Calculated properties

r2SCAN predicts that Sn3S2Se4 (Cm) (remark: doubtful) has an electron effective mass m* of 0.36 m_0. HSEsol+SOC predicts that W3Ru (Pm-3n) has a DOS near E_F (about ±0.2 eV) of 0.832 states/eV per atom. LDA gives scheelite-type CaMoO4 (I41/a) (+2% biaxial strain in the (001) plane) a cell volume per atom of 13 Å^3/atom. When unstrained CaMoO4 (I41/a) is measured, the volume is 12.99 Å³/atom (298 K, diffraction). rVV10 predicts that TiNbNi2Zn2 (P-3m1) (at 10 GPa) has a cell volume per atom of 13 Å^3/atom. rev-vdW-DF2 predicts that ZrRh2Au (P4/mmm) has a DOS near E_F (about ±0.2 eV) of 0.831 states/eV per atom and a mean carrier speed at the Fermi energy of 3.110 10⁵ m/s. TM predicts that YCuIn (P-62m) has a DOS near E_F (about ±0.4 eV) of 0.513 states/eV per atom. PBEsol+SOC predicts that Fe3Cu (P63/mmc) has a DOS near E_F (about ±0.2 eV) of 1.263 states/eV per atom, a maximum local spin moment of 2.490 μ_B and a highest atom-resolved orbital moment m_L in absolute value of 0.064 μ_B. CAM-B3LYP predicts that LuInC3N6 (R3c) has a cell volume per atom of 15 Å^3/atom.